Q: What does vdW-DF2 give for Cu4Co8Sn3Si (space group #166) (pressurized to 2 GPa)?
A: The computed energy band gap is 0.0 eV.

Task: estimate the HSE06 result for AgCO3 (space group R-3c) (+1% biaxial strain in the (0001) plane).
Answer: computed energy band gap 0.0 eV

Q: What does HSE06 give for Hf2PtGe (space group #11) (biaxially strained by +0.5% in the (001) plane)?
A: The computed energy band gap is 0.0 eV.

Task: estimate the GW (G0W0@PBEsol) result for InGaTeS (space group #8) (Cm ordering, 50% unlike pairs).
Answer: computed energy band gap 0.8 eV

Task: estimate the optB88-vdW result for rhombohedral graphite (C) (space group R-3m) (+0.75% uniaxial strain along [11-20]).
Answer: computed energy band gap 0.0 eV
Experimentally, unstrained C (diamond, Fd-3m) has a band gap of 5.5 eV.

Q: What does r²SCAN give for ordered Hf0.5Zr0.5O2 (space group #115)?
A: The computed energy band gap is 4.8 eV.

Q: What does r2SCAN+SOC give for Lu2ZnGe2 (space group Immm)?
A: The computed energy band gap is 0.0 eV.

Task: estimate the r²SCAN result for C16H22O8 (space group P-1) (at 3 GPa).
Answer: computed energy band gap 2.8 eV